First-principles data

With MS2, we obtain for LiAsO2 (space group P21/m) (remark: doubtful: it includes the strain energy of another functional's geometry) a ΔEf of -1.5 eV atom⁻¹.
Calculations on monoclinic Ca3Cu3Ga6Sn2Si (space group C2) (at a pressure of 9 GPa) with HSE yield a theoretical VBM–CBM gap of 0.0 eV.
Experimentally, C28H16N2 (C2/c) has a = 11.053, b = 23.965, c = 7.263 Å (190 K, on the paper's own axes). Calculations on monoclinic C28H16N2 (space group C2/c) (at a pressure of 3 GPa) with rVV10 yield a cell length a of 10.31 Å, a length of lattice vector b of 23.60 Å, a unit-cell edge length c of 6.707 Å, a ρ of 1.573 g cm⁻³, a nearest-neighbor distance averaged over all atoms of 1.166 Å and a shortest N nearest-neighbour distance of 1.345 Å.
Calculations on MgCdHg2Se4 (space group Pmm2) with PET-OMAD-S (machine-learned potential) yield a min. optical phonon freq. at Γ (imag. as negative) of 22.54 cm^-1.